Computed values

ZnFeO2 in P4mm / DFT-LDA (remark: doubtful) / cell volume per atom 9.5 Å³/atom
ZnMgO2 in P3m1, under an applied pressure of 16 GPa / PBE+D3(BJ) / cell volume per atom 10.3 Å³/atom
cuprite copper(I) oxide, +1% strain applied along the [110] axis / GGA-PBEsol / directionally averaged hole effective mass (harmonic mean) 0.355 mₑ / E_strained − E_unstrained 0.021 meV per atom / tension-positive uniaxial stress 0.086 GPa; vs experiment: unstrained Cu2O (Pn-3m): hole mass = 0.56 m_e
V8CN in P4/mmm, at 9 GPa / GGA-PBE / cell volume per atom 11.9 Å³/atom
B1 indium arsenide / rSCAN (remark: without LO-TO splitting) / highest-frequency Γ mode without LO–TO splitting 113 cm⁻¹; vs experiment: InAs (F-43m): highest zone-centre phonon = 214.8 cm⁻¹
cubic spinel V2MgO4 / GGA-PBEsol (remark: not the ground state) / cell volume per atom 10.4 Å³/atom; vs experiment: volume = 10.66 Å³/atom (diffraction)
SnZn2GeO6 in R3, +3% [0001] uniaxial strain, lateral dimensions fixed / GGA-PBEsol / directionally averaged hole effective mass (harmonic mean) 2.149 mₑ / E_strained − E_unstrained 7.598 meV per atom / tension-positive uniaxial stress 8.060 GPa
CuS in P42/mmc / PBE+D4 / density of states N(E) averaged over approximately EF ± 0.2 eV 0.385 states/eV per atom / Fermi velocity averaged over the Fermi surface 6.275 10⁵ m/s
Ga2InB3N6 in P3m1, under an applied pressure of 3 GPa / PET-MAD-S 1.6 (machine-learned potential) / cell volume per atom 9.1 Å³/atom
fluorite-type titanium hydride, -2.4% strain applied along the [111] axis / PET-MAD-S 1.6 (machine-learned potential) (remark: without LO-TO splitting) / highest-frequency Γ mode without LO–TO splitting 1361 cm⁻¹
Fe2VSi in Fm-3m / WC / cell volume per atom 10.9 Å³/atom; vs experiment: volume = 11.15 Å³/atom (diffraction)
marcasite-type ruthenium diarsenide in Pnnm, -0.75% strain applied along the [010] axis / SevenNet-l3i5 (machine-learned potential) / wavenumber of the lowest-lying optical phonon at the Brillouin zone centre (negative if imaginary) 83.29 cm⁻¹
ZrHf3O8 in Amm2, +0.8% strain applied along the [100] axis / GGA-PBEsol / longest Zr–neighbour distance in the first coordination sphere 2.085 angstrom / average transverse strain -0.270 %
Cs2SnClI5 in I4mm / PET-OMat-S (machine-learned potential) (remark: without LO-TO splitting) / highest-frequency Γ mode without LO–TO splitting 246 cm⁻¹
Ba2LaCu3O7 in Pmmm, -1.5% biaxial strain in the (001) plane / GGA-PBEsol / mean biaxial stress (tension positive) -4.374 GPa
ZnMg7Se8 in Cmmm / PBE+U / electron effective mass m* 0.26 mₑ
B2 TiZn in Pm-3m / PET-OMat-S (machine-learned potential) / cell volume per atom 15.6 Å³/atom
Ga5P2As3 in R3m / r²SCAN+rVV10 / calculated VBM–CBM gap 1.03 eV; vs experiment: GaAs0.6P0.4 (alloy, F-43m): band gap = 1.91 eV (300 K)
TlScS2 in P63/mmc, +5.4% shear, axes [0001] and [1-100] / optB88-vdW / electron effective mass m* 0.99 mₑ
WMo3STe7 in Pm / rev-vdW-DF2 / density of states N(E) averaged over approximately EF ± 0.4 eV 0.346 states/eV per atom
Zr2HfSiO8 in C2/m, -2% strain applied along the [100] axis / GGA-PBEsol / longest O–neighbour distance in the first coordination sphere 2.114 angstrom / average transverse strain 0.670 %
ZrWSe5 in I4mm / GFN1-xTB (tight binding) / density of states N(E) averaged over approximately EF ± 0.2 eV 0.522 states/eV per atom
tetragonal perovskite SRO in I4/mcm, (001) biaxial strain, ε = -1% / GGA-PBEsol / density of states N(E) averaged over approximately EF ± 0.2 eV 0.523 states/eV per atom / spin polarisation in the vicinity of the Fermi level -17.37 % / largest local spin magnetic moment μ_spin 0.858 μ_B / E_strained − E_unstrained 2.450 meV per atom / mean biaxial stress (tension positive) -3.159 GPa; vs experiment: unstrained SrRuO3 (perovskite, Pnma): ordered moment = 1.4 μB (for Ru, neutron diffraction)
MoWSe2Te2 in P3m1, (0001) biaxial strain, ε = -1.5% / DFT-LDA (remark: doubtful: the k-points may have missed a band edge, or a crossing of bands) / calculated VBM–CBM gap 0.64 eV